Simulation summary

Q: What does r2SCAN give for trigonal PbZnSSe in P3m1?
A: The theoretical direct gap E_g,dir is 1.701 eV.

Q: What does CAM-B3LYP give for AgGa3As2Se2 in P-4m2 (+2.4% biaxial strain in the (110) plane)?
A: The theoretical direct gap E_g,dir is 3.045 eV, the strain energy is 8.063 meV atom⁻¹ and the direction-averaged in-plane stress σ_ip (positive for tension) is 2.179 GPa.

Task: estimate the MN15 result for orthorhombic ordered InAs0.8Sb0.2 in Imm2.
Answer: theoretical direct gap E_g,dir 0.794 eV

Q: What does HSE06 give for tetragonal NaIn3P2Te2 in P-4m2 (ε_biax = -3% in the (001) plane, all other strains zero)?
A: The theoretical direct gap E_g,dir is 1.408 eV, the strain energy is 17.22 meV atom⁻¹ and the direction-averaged in-plane stress σ_ip (positive for tension) is -3.130 GPa.

Q: What does HSE06+D3 give for rhombohedral ZnIn2S4 in R3m (+1% biaxial strain in the (0001) plane)?
A: The theoretical direct gap E_g,dir is 1.237 eV.
Experimentally, ZnIn2S4 (R3m) has an optical gap of 2.99 eV (from a fit that assumes a direct allowed transition, at 91 K, by optical absorption, on a single crystal).

Task: estimate the HSE06 result for cubic Rb2LiScF6 in Fm-3m.
Answer: theoretical direct gap E_g,dir 9.353 eV

Q: What does r2SCANh give for MgPb3Sn2Se6 in P3m1 (remark: doubtful)?
A: The theoretical direct gap E_g,dir is 0.560 eV.

Q: What does HSE06+D3(BJ) give for rhombohedral Sn2SiSe6 in R-3 (in the unit cell of Sn2GeSe6)?
A: The theoretical direct gap E_g,dir is 1.317 eV.

Q: What does DD-r2SCANH give for CsRb2Au3Sb2 in R-3m?
A: The theoretical direct gap E_g,dir is 1.946 eV.

Task: estimate the DD-PBE0+SOC result for hexagonal NaYO2 in P63/mmc.
Answer: theoretical direct gap E_g,dir 6.851 eV

Task: estimate the HSE06 result for monoclinic PbSnO3 in C2/m.
Answer: theoretical direct gap E_g,dir 3.111 eV
When PbSnO3 (Fd-3m) is measured, the band gap is 2.8 eV (powder, UV-vis diffuse reflectance).

Q: What does r2SCAN give for tetragonal ZrSe2 in I-42d?
A: The theoretical direct gap E_g,dir is 2.184 eV.
Experimentally, ZrSe2 (P-3m1) has a smallest direct gap of 1.61 eV.

Q: What does HSE06 give for 3R-AgInO2?
A: The theoretical direct gap E_g,dir is 2.594 eV.
As measured, it has a smallest direct gap of 3.0 eV (3-layer polytype, powder, diffuse reflectance).

Q: What does LAK give for YScAlN3 in P3m1 (+2% uniaxial strain along [0001], other dimensions held)?
A: The theoretical direct gap E_g,dir is 2.200 eV.

Q: What does HISS give for ZrSn2S5Se in P3m1?
A: The theoretical direct gap E_g,dir is 2.230 eV.

Task: estimate the r2SCAN result for α-CdSO4 in Pmn21 (at 2 GPa).
Answer: theoretical direct gap E_g,dir 4.451 eV